[DFT-PBEsol] M'-LuTaO4, ε_biax = +1.2% in the (100) plane: lowest optical phonon frequency at Γ (imaginary shown as negative) = 86.25 cm-1, mean electronic dielectric constant ε∞ = 4.775, orientationally averaged refractive index in the long-wavelength limit = 2.185; vs measured: unstrained LuTaO4 (M'-type fergusonite, P2/a, P2/c): electronic permittivity = 4.18 (ceramic, 300 K, infrared reflectivity fit)
[LAK] hexagonal Pd3Ir3GeSi2 (space group P-6, #174), in the Pd3Ni3GeSi2 lattice: near-Fermi-level density of states (DOS, window half-width ≈ 0.2 eV) = 0.578 states/eV per atom
[hybrid DFT (HSE06)] monoclinic Cd3BiI3 (cadmium bismuth iodide) (space group Pm, #6): atomic volume = 44.2 Å^3/atom
[AM05] half-Heusler TiPtGe, -1% strain applied along the [111] axis: calculated minimum vertical band gap = 1.750 eV
[DFT (r2SCAN)] Zn3TeS2 (space group I212121), +1% biaxial strain in the (001) plane: atomic volume = 20.5 Å^3/atom
[hybrid DFT (HSE06)] chalcopyrite AgGaS2, -1.5% strain applied along the [001] axis: atomic volume = 21.7 Å^3/atom; vs measured: unstrained AgGaS2 (I-42d): volume = 21.15 Å³/atom (diffraction)
[r²SCAN+SOC] hexagonal Sc-Pt-Al compound ScPt2Al3 (space group P6/mmm, #191): near-Fermi-level density of states (DOS, window half-width ≈ 0.2 eV) = 0.416 states/eV per atom
[DFT-PBEsol] tetragonal ZrTiGe2Sb2 (space group P4mm, #99): Poisson's ratio νH in the Hill approximation = 0.190, longitudinal sound speed in the polycrystalline material = 5.470 km s⁻¹, isotropic aggregate VS = 3.384 km s⁻¹, Debye temperature ΘD from the average sound velocity = 413.2 K
[hybrid DFT (HSE06)] CaInGeH (space group P3m1): E_f = -0.33 eV atom⁻¹
[r²SCAN+D3(BJ)-ATM] tetragonal Cu2ZnI4 (copper zinc iodide) (space group I-42m, #121): lowest optical phonon frequency at Γ (imaginary shown as negative) = 52.15 cm-1, mean electronic dielectric constant ε∞ = 5.108, orientationally averaged refractive index in the long-wavelength limit = 2.260, Δn (ne − no) = 0.013
[DFT-PBEsol] tetragonal Li6S2Se (space group I4/mmm, #139), ε_biax = -0.75% in the (001) plane: atomic volume = 15.7 Å^3/atom
[r²SCAN+D3(BJ)] trigonal Mg3Ga3Si2TaO14 (space group P321, #150) (remark: doubtful): hole eff. mass (directional harmonic avg.) = 5.909 m₀
[DFT (r2SCAN)] MoPt2-type VPt2 (space group Immm, #71): lowest optical phonon frequency at Γ (imaginary shown as negative) = 108.3 cm-1
[PET-MAD-S 1.6 (machine-learned potential)] InGaN2 (space group R-3m), at 1.5 GPa: atomic volume = 10.9 Å^3/atom
[hybrid DFT (HSE06)] tetragonal Na2Mg2PSb (space group P4mm, #99): calculated Eg = 1.46 eV
[DD-r²SCANH] tetragonal Cs2HgSnSe4 (cesium mercury tin selenide) (space group I-4, #82): calculated Eg = 2.25 eV
[DFT (r2SCAN)] LaIr2B2N (space group I4/mmm): atomic volume = 12.8 Å^3/atom
[HSE06+D3(BJ)] monoclinic SnPt2S2Se4 (space group C2/m, #12): E_f = -0.52 eV atom⁻¹
[DD-RSH-CAM] Zr3S2Se4 (space group R3), -2% uniaxial strain along [0001]: calculated Eg = 1.17 eV
[PBEsol+D3(BJ)] cubic Mg3ZnN (magnesium zinc nitride) (space group Pm-3m, #221): near-Fermi-level density of states (DOS, window half-width ≈ 0.2 eV) = 0.328 states/eV per atom
[hybrid DFT (HSE06)] monoclinic Sr6S5Se (space group C2/m, #12), ε_biax = +0.75% in the (001) plane: calculated Eg = 3.36 eV
[DFT-PBEsol] orthorhombic ZrGeO4 (space group Cmmm, #65), ε_biax = -0.75% in the (001) plane: atomic volume = 11.0 Å^3/atom; vs measured: unstrained ZrGeO4 (I41/a): volume = 10.41 Å³/atom (diffraction)
[DFT (r2SCAN)] tetragonal ordered HfZn0.5Cd0.5 (space group P4/mmm, #123), in the Hf2ZnIn lattice: basal-plane ρλ = 7.698 10⁻¹⁶ Ω m²
[hybrid DFT (HSE06)] Co2AlSi2 (space group P-3m1) (remark: without LO-TO splitting): top zone-centre optical mode = 441 cm-1
[hybrid DFT (HSE06)] hexagonal Pt-Zn compound PtZn3 (space group P6_3/mmc, #194) (remark: without LO-TO splitting): top zone-centre optical mode = 206 cm-1
[DFT (r2SCAN)] hexagonal NaLuO2 (sodium lutetium oxide) (space group P6_3/mmc, #194), +1% strain applied along the [1-100] axis: lowest optical phonon frequency at Γ (imaginary shown as negative) = 31.78 cm-1, mean electronic dielectric constant ε∞ = 3.417, orientationally averaged refractive index in the long-wavelength limit = 1.848
[DFT-PBEsol] CdZnSSe (space group R3m), -3% uniaxial strain along [0001]: atomic volume = 23.2 Å^3/atom
[DFT (r2SCAN)] tetragonal Ru-In compound RuIn3 (space group P4_2/mnm, #136), ε_biax = +2% in the (110) plane: strain energy = 9.542 meV per atom, mean biaxial stress (tension positive) = 3.300 GPa
[hybrid DFT (HSE06)] tetragonal Ti-Cu-Ag compound Ti4CuAg (space group P4/mmm, #123), in the Ti4AuAg lattice: calculated Eg = 0.00 eV
[hybrid DFT (HSE06)] tetragonal Au-Cu-Hg compound AuCu3Hg4 (space group P4/mmm, #123): near-Fermi-level density of states (DOS, window half-width ≈ 0.2 eV) = 0.211 states/eV per atom
[PET-OMat-S+D3(BJ) (machine-learned potential)] tetragonal NaInBr4 (sodium indium bromide) (space group I-4, #82): atomic volume = 36.6 Å^3/atom; vs measured: NaInBr4 (P212121): volume = 32.80 Å³/atom (diffraction)
[DFT (LDA)] monoclinic ScInS3 (scandium indium sulfide) (space group P2_1/m, #11): lowest optical phonon frequency at Γ (imaginary shown as negative) = 35.10 cm-1